DFT results

MgYZn2In (space group I-4m2) was studied in LDA, where its average volume per atom equals 19.6 Å^3/atom.
Within r2SCAN+D3(BJ)-ATM, YBS3 (space group C2/m) (biaxial ε∥ = +2.25%, (001) plane) is found to have an average volume per atom of 18.4 Å^3/atom.
V5Ge (space group Cmmm) (at 5 GPa) was studied in MACE-MPA-0 (machine-learned potential), where its average volume per atom equals 13.0 Å^3/atom.
Na2RbH3 (space group Immm) (uniaxial strain ∥ [001]: +1.5%) was studied in mBEEF, where its average volume per atom equals 19.2 Å^3/atom.
Within r2SCAN, InAg2BSe4 (space group I-4) is found to have an average volume per atom of 23.5 Å^3/atom.
AlB2N2P (space group I-4m2) (at 10 GPa) was studied in PET-OMat-S (machine-learned potential), where its average volume per atom equals 9.0 Å^3/atom.
AlB2 (aluminum diboride) (space group P6/mmm) was studied in LDA, where its average volume per atom equals 8.3 Å^3/atom.
Within LDA, Zr4SnGe (space group Imma) is found to have an average volume per atom of 20.4 Å^3/atom.
AuNiHf2 (space group P4mm) was studied in r2SCAN, where its average volume per atom equals 17.6 Å^3/atom.
Within OFR2, In3PSb2 (space group P3m1) is found to have an average volume per atom of 31.4 Å^3/atom.
Within BLYP, Zn3CdMg2Te6 (space group P3m1) is found to have an average volume per atom of 34.5 Å^3/atom.
rutile tin dioxide (space group P42/mnm) (uniaxial strain ∥ [001]: +1.2%) was studied in PET-OMAD-S (machine-learned potential), where its average volume per atom equals 12.2 Å^3/atom. Experimentally, unstrained SnO2 (P42/mnm) has a volume of 11.91 Å³/atom (diffraction).